First-principles data

## Hf4TeSe3 (space group C2), (010)-plane biaxial strain: +1.6%
PBEsol results
mean atomic volume: 20.2 Å^3/atom

## L12 CuAu3, (111)-plane biaxial strain: +2%
r2SCAN results
mean atomic volume: 16.4 Å^3/atom
measured: unstrained CuAu3 (Pm-3m): volume = 15.76 Å³/atom (diffraction)

## Pt4Fe2MoCu (space group P4/mmm), (001)-plane biaxial strain: +0.75%
r2SCAN results
mean atomic volume: 14.2 Å^3/atom

## W2Nb2CN2 (space group Imm2)
r2SCAN results
mean atomic volume: 11.6 Å^3/atom

## Ag2Ir2Ca3SrN2 (space group Fmmm)
PBEsol results
mean atomic volume: 19.5 Å^3/atom

## Zr4AuAsO2 (space group P-6m2)
r2SCAN results
mean atomic volume: 16.3 Å^3/atom

## Ca2MgNi4Al3 (space group P-4m2)
PBEsol results
mean atomic volume: 17.0 Å^3/atom

## ε-elemental iron
r2SCAN+rVV10 results
mean atomic volume: 9.8 Å^3/atom
measured: Fe (Im-3m): volume = 11.84 Å³/atom (diffraction)

## GaInCu2S4 (space group I-42m), at a pressure of 6 GPa
r2SCAN results
mean atomic volume: 18.6 Å^3/atom

## H2Ca2O3 (space group P-3m1), -1.6% axial strain in the [11-20] direction
r2SCAN+rVV10 results
mean atomic volume: 11.6 Å^3/atom

## CuPtCo5 (space group I4mm)
PBEsol results
mean atomic volume: 11.3 Å^3/atom

## GaCuNi2 (space group P4/mmm)
HSE06 results
mean atomic volume: 11.5 Å^3/atom

## Cu4NaRbCl4I2 (space group Pm)
HSE06 results
mean atomic volume: 27.5 Å^3/atom

## NiCo3Si8 (space group Cmmm), -1.6% biaxial strain in the (001) plane
r2SCAN results
mean atomic volume: 12.3 Å^3/atom

## TaSTe (space group F-43m)
PET-OMat-S (machine-learned potential) results
mean atomic volume: 24.9 Å^3/atom

## Al2Zn2S2Se3 (space group P-3m1)
HSE06+D3(BJ) results
mean atomic volume: 20.3 Å^3/atom

## Ga4Al2PSb5 (space group P3m1)
r2SCAN results
mean atomic volume: 27.5 Å^3/atom

## CuLuO3 (space group R-3c)
r2SCAN results
mean atomic volume: 10.4 Å^3/atom

## K2Li4SbAs (space group Pmm2)
r2SCAN results
mean atomic volume: 25.4 Å^3/atom

## Zr2Al4C5 (space group R-3m), +1.5% axial strain in the [1-100] direction
SevenNet-0 (machine-learned potential) results
mean atomic volume: 12.3 Å^3/atom
measured: unstrained Zr2Al4C5 (R3m): volume = 11.86 Å³/atom (diffraction)

## caesium silver bismuth chloride (space group P4/mmm), P4/mmm configuration, 33% heteroatomic pairs
PBEsol results
mean atomic volume: 31.3 Å^3/atom
measured: Cs2AgBiCl6 (Fm-3m): volume = 31.43 Å³/atom (293 K, diffraction)

## chalcopyrite cadmium tin diphosphide (space group I-42d), (100)-plane biaxial strain: +1%
PBEsol results
mean atomic volume: 25.3 Å^3/atom

## CeFeSi2 (space group Cmcm)
HSE06 results
mean atomic volume: 16.3 Å^3/atom

## Sn2In6Ag2AuCu5 (space group Fmm2), (010)-plane biaxial strain: -1.2%
PET-OMAD-S (machine-learned potential) results
mean atomic volume: 18.5 Å^3/atom

## PbPt6Ta (space group P4/mmm)
HSE06 results
mean atomic volume: 16.3 Å^3/atom

## In5AgLa (space group P4/mmm)
PBEsol results
mean atomic volume: 25.0 Å^3/atom

## ZnBa2O3 (space group Immm), +2% axial strain in the [100] direction
PBEsol results
mean atomic volume: 17.3 Å^3/atom
measured: unstrained ZnBa2O3 (C2/c): volume = 17.36 Å³/atom (diffraction)

## Mo2W3N5 (space group Cm), (001)-plane biaxial strain: -1%
r2SCAN results
mean atomic volume: 10.1 Å^3/atom

## Ni3PtCo2 (space group P3m1), (0001)-plane biaxial strain: -1.2%
WC results
mean atomic volume: 11.4 Å^3/atom

## Fe4Pt3Mn (space group Pmmm)
r2SCAN results
mean atomic volume: 13.9 Å^3/atom

## CoRh2Y2 (space group Immm), at a pressure of 15 GPa
PBEsol results
mean atomic volume: 16.8 Å^3/atom

## Zr3HfSe6Te2 (space group P3m1), at a pressure of 4.5 GPa
rev-vdW-DF2 results
mean atomic volume: 23.6 Å^3/atom